DFT results

We ran PBE0 on t-O2Zr and found that its calculated bandgap is 6.50 eV. In experiments on O2Zr (P42/nmc), the band gap is 5.78 eV (tetragonal, direct). When AgNbO3 (space group Pbcm) (on the r2SCAN structure) is calculated with DD-RSH-CAM with spin-orbit coupling, the calculated bandgap is 3.91 eV. In experiments on it, the band gap is 2.8 eV (polycrystal, UV-vis absorption). When K2AgIn3Se6 (space group C2/c) (on the r2SCAN+rVV10 structure) is calculated with G₀W₀@r2SCAN, the calculated bandgap is 2.52 eV. We ran DFT (r2SCAN) on Y3Ga5O12 (space group Ia-3d) and found that its calculated bandgap is 4.21 eV. When it is measured, the optical gap is 5.5 eV (295 K, absorption onset).